DFT results

GGA-PBEsol gives ordered Hf0.5Ti2.5Sn2 (space group P4/m) a N(E) within ~0.2 eV of E_F of 0.895 states/eV per atom.

GGA-PBEsol gives SnSe (space group I4/m) (biaxially strained by -1.6% in the (001) plane) a harmonic average of the effective mass of holes over crystal directions of 0.174 m_0, a total energy per atom referenced to zero strain of 1.673 meV per atom and an average in-plane normal stress (+ tensile, − compressive) of -0.521 GPa. Experiment gives unstrained SnSe (orthorhombic, distorted NaCl, Pnma) a hole mass of 0.15 m_e.

GGA-PBEsol predicts that Ni3Se2 (space group Cmcm) has a volume of 13.4 Å³ per atom. In experiments on Ni3Se2 (R32), the volume is 15.21 Å³/atom (diffraction).

GGA-PBEsol gives Fe3Co5 (space group Pmmm) a calculated density of 8.852 g cm⁻³, a mean NN distance of 2.399 angstrom, a cell length a of 2.786 angstrom, a lattice parameter b of 3.945 angstrom, a c-axis lattice parameter of 7.888 angstrom and an avg. NN distance at the Fe site (12 neighbors) of 2.536 angstrom.

r2SCAN0 predicts that CO2 (space group Pbcn) (at a pressure of 6 GPa) has a computed smallest valence-to-conduction band gap at the same k-point of 9.796 eV.

r²SCAN gives Ga4B3As7 (space group R3) a formation energy from the elements of -0.19 eV per atom.

r²SCAN predicts that InS (space group F-43m) (at 1.5 GPa) has a calculated density of 4.133 g cm⁻³, a mean NN distance of 2.676 angstrom and a d_min(In–any atom) of 2.676 angstrom. When InS (orthorhombic, Pnnm) at ambient pressure is measured, the density is 5.2 g/cm³ (298 K).

GGA-PBEsol predicts that Co5USi3 (space group P4/mmm) (biaxially strained by +1.5% in the (001) plane) has a N(E) within ~0.2 eV of E_F of 1.522 states/eV per atom, a near-E_F spin polarization of 32.09 %, a highest spin magnetic moment among all atomic sites of 1.359 μ_B, a total energy per atom referenced to zero strain of -5.188 meV per atom and an average in-plane normal stress (+ tensile, − compressive) of 3.414 GPa.

GGA-PBEsol gives Ni3B (space group I-42m) (using the Fe3B cell parameters) a N(E) within ~0.4 eV of E_F of 0.858 states/eV per atom.

GGA-PBEsol gives Sc3SbIn2F14 (space group Imm2) (at a pressure of 10 GPa) a volume of 13.5 Å³ per atom.

r2SCAN+rVV10 predicts that ScCdMgN (space group R3m) (remark: doubtful: it includes the strain energy of another functional's geometry) has a formation energy from the elements of -0.27 eV per atom.

r2SCAN+D3(BJ) gives Mo3TaSe8 (space group P-6m2) (biaxially strained by -0.8% in the (0001) plane) a lattice strain perpendicular to the (0001) planes of 0.321 %.

GGA-PBEsol gives LaPtSn2Si (space group I4mm) (remark: without LO-TO splitting) a maximum zone-center phonon frequency (no LO-TO splitting) of 380 cm⁻¹.

r²SCAN predicts that In6AsN5 (space group P31m) has a second-order elastic constant C44 of 42.06 GPa, a Poisson's ratio ν_H in the Hill approximation of 0.321, an empirically estimated Vickers hardness of 7.299 GPa, a longitudinal acoustic velocity (polycrystalline average) of 5.233 km s⁻¹, a speed of sound (shear waves, polycrystal) of 2.688 km s⁻¹ and a Θ_D (elastic) of 346.9 K.

r²SCAN gives Ga4Al2P3As3 (space group Pm) a cell length a of 6.810 angstrom, a lattice parameter b of 3.937 angstrom, a c-axis lattice parameter of 9.634 angstrom, a calculated density of 4.182 g cm⁻³, a mean NN distance of 2.392 angstrom and a β angle of the conventional unit cell of 90.06 deg.

GGA-PBEsol predicts that AlIrNbLi (space group P-42m) ((100) biaxial strain, ε_∥ = +1.6%, ε_⊥ = 0) has a N(E) within ~0.4 eV of E_F of 0.259 states/eV per atom, a total energy per atom referenced to zero strain of 8.383 meV per atom and an average in-plane normal stress (+ tensile, − compressive) of 5.569 GPa.

GGA-PBEsol gives PtAl (space group P4/mmm) a volume of 14.3 Å³ per atom.

GGA-PBEsol predicts that BaIn4As2 (space group C2/m) has a formation energy from the elements of -0.29 eV per atom.

PBEsol+SOC predicts that NiIr7 (space group Fm-3m) has a N(E) within ~0.2 eV of E_F of 1.144 states/eV per atom, a highest spin magnetic moment among all atomic sites of 0.740 μ_B and a maximum magnitude of the site-projected orbital moment of 0.023 μ_B.

vdW-DF-cx predicts that Sc3IrRhPb (space group I4/mmm) (I4/mmm order with 100% unlike pairs) has a N(E) within ~0.4 eV of E_F of 0.580 states/eV per atom.

SevenNet-l3i5 (machine-learned potential) gives ZnAu2O4 (space group Fd-3m) a formation energy from the elements of -0.13 eV per atom.

r²SCAN gives Al2Fe9Ge (space group P-3m1) a calculated density of 7.189 g cm⁻³, a mean NN distance of 2.569 angstrom, a cell length a of 5.155 angstrom, a c-axis lattice parameter of 6.316 angstrom and an avg. NN distance at the Ge site (12 neighbors) of 2.578 angstrom.

HSE06+D3(BJ) predicts that TaZrSe2Te2 (space group P-3m1) has a N(E) within ~0.2 eV of E_F of 0.376 states/eV per atom, a G_H of 39.79 GPa, a polycrystalline Young's modulus (Hill) of 93.58 GPa, a second-order elastic constant C11 of 128.5 GPa, a second-order elastic constant C12 of 23.67 GPa and a second-order elastic constant C13 of 15.21 GPa.

PET-OMat-S (machine-learned potential) predicts that CuNi2Pt4Co (space group P4mm) has a G_H of 81.01 GPa, a polycrystalline Young's modulus (Hill) of 213.7 GPa, a second-order elastic constant C11 of 337.8 GPa, a second-order elastic constant C12 of 113.9 GPa, a second-order elastic constant C13 of 156.5 GPa and a second-order elastic constant C33 of 245.8 GPa.

GGA-PBEsol gives rhombohedral NbKO3 ((10-10) biaxial strain, ε_∥ = +2%, ε_⊥ = 0) (remark: without LO-TO splitting) a maximum zone-center phonon frequency (no LO-TO splitting) of 586 cm⁻¹. In experiments on unstrained NbKO3 (R3m), the highest zone-centre phonon is 600 cm⁻¹ (A1(TO) frequency).

r²SCAN predicts that HfRb2Cl4Br2 (space group C2/m) (using the Cs2HfCl4Br2 cell parameters) (remark: doubtful) has a harmonic average of the effective mass of holes over crystal directions of 3.173 m_0.

r²SCAN gives Co5Si3 (space group Cmmm) a volume of 10.3 Å³ per atom.

PET-OMat-S (machine-learned potential) predicts that MoCu2Al (space group P4/mmm) has a volume of 13.3 Å³ per atom.

LDA predicts that UCr2 (space group Fd-3m) (remark: without LO-TO splitting) has a maximum zone-center phonon frequency (no LO-TO splitting) of 402 cm⁻¹.

M06-SX predicts that Ag2BaGeSe4 (space group I-42m) (using the BaAg2SiSe4 cell parameters) has a computed smallest valence-to-conduction band gap at the same k-point of 1.590 eV. In experiments on unstrained Ag2BaGeSe4 (orthorhombic, I222), the band gap is 1.57 eV.

MACE-MPA-0+D3(BJ) (machine-learned potential) predicts that AuCl3 (space group P21/c) has a volume of 27.0 Å³ per atom. In the lab, AuCl3 (P21/c) shows a volume of 26.81 Å³/atom (diffraction).

SevenNet-0 (machine-learned potential) predicts that GaAlHg2Ti2Hf2 (space group Pmm2) has a volume of 18.4 Å³ per atom.